Calculated properties

We ran r²SCAN+rVV10 on KNaPtTe2 (space group Cmc2_1) and found that its average volume per atom is 29.4 Å³/atom.

We ran HSE06 hybrid DFT on Y3InO6 (space group R-3) and found that its calculated direct gap Eg^dir is 5.37 eV and its calculated Eg^SOC is 5.19 eV. Experimentally, Y1.5In0.5O3 (alloy, Ia-3) has a band gap of 4.7 eV (film, UV-vis transmission).

We ran r²SCAN, harmonic on Ba3In2O6 (space group I4/mmm) (element: O) and found that its lowest Γ-point optical phonon frequency (r2SCAN, negative if imaginary) is 60 cm⁻¹, its max. phonon frequency at q = 0 (r2SCAN, without NAC) is 566 cm⁻¹, its softest cell-doubling zone-boundary phonon in r2SCAN (imaginary frequencies given as negative) is 37 cm⁻¹, its frequency of the most unstable phonon mode from r2SCAN (negative, or 0 if all modes are stable) is 0 cm⁻¹, its maximum phonon wavenumber at the r2SCAN level is 640 cm⁻¹ and its ⟨ωph⟩ (r2SCAN) is 235 cm⁻¹.

When Mg7Ga4 (space group P-6m2) is calculated with r2SCAN meta-GGA, the bulk modulus B is 52 GPa.

We ran r²SCAN, static, by perturbation theory on Zn4BeS5 (space group I-4) and found that its static Kurtz–Perry effective NLO coefficient dKP is 6.90 pm/V and its largest static nonlinear optical coefficient d for parallel polarisations is 9.42 pm/V.

We ran r²SCAN, with independent particles on Co (cobalt metal) (space group Fm-3m) and found that its extinction coefficient κ of the film at a wavelength of 248 nm is 2.24 and its 248 nm refractive index (RI) of the film is 0.89.

When wurtzite-stannite copper zinc tin sulfide (temperature: 600, bands: hse06, carriers: holes, doping: 19) is calculated with perturbation theory (r²SCAN), the ion-clamped dielectric constant passed to AMSET is 8.8.

When ScPt2Si(131) (space group Cmcm) is calculated with r²SCAN+rVV10, the work function Φ is 4.35 eV.

When zircon-type hafnium orthosilicate is calculated with G₀W₀@r²SCAN, with spin-orbit coupling where it matters, averaged at 300 K, over all directions, the average hole effective mass (G0W0) is 2.40 m_0.

When Ni3Sn-type ZrNi3 is calculated with r2SCAN meta-GGA, the D_calc is 8.66 g/cm^3, the E_compound − E_competing phases is -31 meV per atom, the E_coh per atom is 5.33 eV/atom and the density of states at the Fermi level is 0.32 per eV per atom. When it is measured, the density is 8.3 g/cm³.

When Na4GaAl2Ge3O12Br (space group Cc) is calculated with r2SCAN meta-GGA, the average volume per atom is 16.5 Å³/atom.

When the (310) surface of Pd5Se2 (space group C2/c) is calculated with r2SCAN meta-GGA, the E_surf is 0.70 J m⁻².